Simulation summary

LuCo<sub>3</sub>B<sub>2</sub> (P6/mmm) by DFT (PBEsol) => spin moment of Co 0.00 μB
hexagonal Pr<sub>2</sub>O<sub>3</sub> by r2SCAN+D3 => formation energy -3.59 eV/atom [measured: formation enthalpy -432.5 kcal/mol (hexagonal, 298 K)]
CaZn2N2 (P-3m1) by LAK => volume 12.7 Å³/atom
NaBa2Cu3S5 (C2/m) by HSE06+D3 => theoretical band gap 1.56 eV
scheelite-type KIO<sub>4</sub> by DFT (PBEsol) => formation energy -0.74 eV/atom [measured: formation enthalpy -460.7 kJ/mol (298 K)]
K2CuGa3Se6 (C2/c) by revTPSS => volume 26.6 Å³/atom [measured: volume 26.18 Å³/atom (293 K, diffraction)]
chalcopyrite AgInSe<sub>2</sub> by PBE+D3 => lattice constant a 6.113 Å, lattice constant c 11.879 Å [measured: a = 6.102, c = 11.69 Å (chalcopyrite, 298 K)]
Bi2ZnB2O7 (bismuth zinc oxyborate) (Pba2, no. 32) by hybrid DFT (HSE06) => theoretical least direct gap 3.98 eV
CaTa<sub>4</sub>O<sub>11</sub> (P6<sub>3</sub>22) by RPBE => formation energy -2.78 eV/atom
CaFeSi2O6 (C2/c) by DFT (PBE) => bulk modulus 107 GPa [measured: bulk modulus 118 GPa (single crystal, single-crystal X-ray P-V data to 9.97 GPa)]
dioptase (CuSiO<sub>3</sub>·H<sub>2</sub>O) by MS2 => isotropic shear modulus 42.8 GPa, isotropic Young's modulus 112 GPa, isotropic Poisson's ratio 0.308, elastic constant C11 156 GPa, elastic constant C12 72.3 GPa, elastic constant C13 62.2 GPa
B2 ScPt (Pm-3m) by DFT (r2SCAN) => lattice constant a 3.284 Å [measured: a = 3.27 Å (diffraction)]
rock-salt NaBr (Fm-3m) by r2SCAN+rVV10 (remark: without LO-TO splitting) => highest zone-center phonon 149 cm-1 [measured: NaBr (Fm-3m): highest zone-centre phonon 135 cm⁻¹ (film, far-infrared transmission)]
monazite CePO<sub>4</sub> by r2SCAN+D4 => volume 12.5 Å³/atom [measured: volume 12.37 Å³/atom (diffraction)]
CaCuP<sub>2</sub>O<sub>7</sub> (P2<sub>1</sub>/c) by r2SCAN+D4 => formation energy -2.45 eV/atom
tetragonal Mn2B (I4/mcm) by PET-OMATPES (a learned potential that was trained on r2SCAN), at its own relaxed structure and not DFT's => volume 9.1 Å³/atom [measured: volume 9.29 Å³/atom (diffraction)]
ZrSe3 (P21/m) by optB88-vdW => theoretical band gap 0.19 eV [measured: optical gap 1.25 eV (ZrSe3 type)]
Li(H2SeO3)(HSeO3) (Pc) by LAK => lattice constant a 5.472 Å, lattice constant b 7.943 Å, lattice constant c 7.239 Å, cell angle β 123.00 degrees
rock-salt EuS (Fm-3m) by PBE+D3 (remark: the same as without the splitting, since it is a metal in PBE+D3) => highest phonon at Γ with LO-TO splitting 216 cm⁻¹ [measured: zone-centre LO phonon 33 meV (approximate value)]
monoclinic Sm<sub>2</sub>O<sub>3</sub> by HSE06+D3 (remark: 4f levels left out) => theoretical least direct gap 5.48 eV [measured: Sm2O3 (B-form, C2/m): optical gap 5.04 eV (film, 298 K, UV absorption edge)]
FePS<sub>3</sub> (C2/m) by r2SCANh => volume 20.6 Å³/atom [measured: volume 19.57 Å³/atom (diffraction)]
Au<sub>2</sub>HfAl (Fm-3m) by r2SCAN, corrected for spin-orbit coupling => formation energy -0.55 eV/atom
RuIn3 (P42/mnm) by SCAN => longitudinal speed of sound 4.53 km/s, transverse speed of sound 2.58 km/s, Debye temperature 302 K [measured: Debye temperature 258 K (single crystal, calorimetric, specific heat)]
Nd2Zr2O7 (Fd-3m) by rVV10 => volume 14.3 Å³/atom [measured: volume 13.86 Å³/atom (diffraction)]